Calculated properties

SiO2 [No. 46]
functional: CHGNet 0.3.0 (machine-learned potential)
volume: 18 Å³ per atom
experimental value: SiO2 (P3121): volume 12.62 Å³/atom (diffraction)

NbSi3CGe3 [R3m]
functional: DFT-PBE
volume: 19 Å³ per atom

NiRu [No. 221]
functional: DFT-PBEsol
volume: 12 Å³ per atom

kesterite Cu2ZnSnSe4 [I-4]
functional: PET-OMAD-S (machine-learned potential)
volume: 23 Å³ per atom
experimental value: Cu2ZnSnSe4 (I-42m): volume 22.93 Å³/atom (diffraction)

ordered RuBr1.5I1.5 [No. 38]
functional: PBE+D3(BJ)
volume: 29 Å³ per atom

ordered Mg0.5Zn0.5O [No. 156], (10-10) biaxial strain, ε = -1%
functional: DFT-PBE
volume: 12 Å³ per atom

Au3Ag2Cu7 [No. 115]
functional: EAM (force field)
volume: 14 Å³ per atom

CuInO2 [No. 156], (0001) biaxial strain, ε = -2.25%
functional: DFT-PBE
volume: 14 Å³ per atom
experimental value: unstrained CuInO2 (R-3m): volume 13.60 Å³/atom (diffraction)

W3MnCo4P4 [Pm], -1.6% biaxial strain in the (010) plane
functional: DFT-PBEsol
volume: 11 Å³ per atom

Sc4InN5 [R-3m], -3% biaxial strain in the (0001) plane
functional: DFT-PBE
volume: 11 Å³ per atom

TaVO5 [No. 107]
functional: DFT-PBE
volume: 17 Å³ per atom
experimental value: TaVO5 (Pnma): volume 16.19 Å³/atom (diffraction)

BC8 Si, (001) biaxial strain, ε = +3%
functional: DFT (r2SCAN)
volume: 19 Å³ per atom
experimental value: unstrained Si (Ia-3): volume 18.26 Å³/atom (diffraction)

WSi [No. 187]
functional: AM05
volume: 15 Å³ per atom

WMoN2 [P3m1], +3% biaxial strain in the (10-10) plane
functional: PET-OMAD-S (machine-learned potential)
volume: 12 Å³ per atom

TaCr3Si4 [No. 146], [0001] axis strained uniaxially by +3%
functional: DFT-PBEsol
volume: 13 Å³ per atom

InGa2Al2Sb5 [Imm2]
functional: DFT-PBEsol
volume: 30 Å³ per atom